First-principles data

| compound | symmetry | system | functional | result | lab value |
|---|---|---|---|---|---|
| Mg2Ge3O8 | C2/m | - | HSE06 | calculated min. direct gap 5.55 eV; calculated E_g (with SOC) 5.28 eV | - |
| CsAu2In5 | Immm | - | r²SCAN | magnetization M 0.00 μ_B/atom | - |
| Hf5Si3 | P6_3/mcm | He interstitial defect | r²SCAN | binding energy of a single interstitial He atom -2.41 eV; relaxation volume Ω_rel of an interstitial helium atom 4.7 Å^3; net cell magnetic moment change ΔM for one added He atom 0.00 Bohr magnetons | - |
| In4Se5S | C2/m | - | HSE06 | calculated bandgap energy 0.28 eV | - |
| orthorhombic perovskite CaCrO3 | - | - | HSE06 | calculated bandgap energy 2.08 eV | - |
| SrCdBi2 | P4/nmm | - | r2SCAN+rVV10 | mean atomic volume 31.0 Å3/atom | - |
| Cd2P2O7 | P-1 | - | r2SCAN+rVV10 | mean atomic volume 11.9 Å3/atom | volume = 12.12 Å³/atom (292 K, diffraction) |
| SrYScTe4 | Pnma | - | HSE06 | magnetization M 0.00 μ_B/atom | - |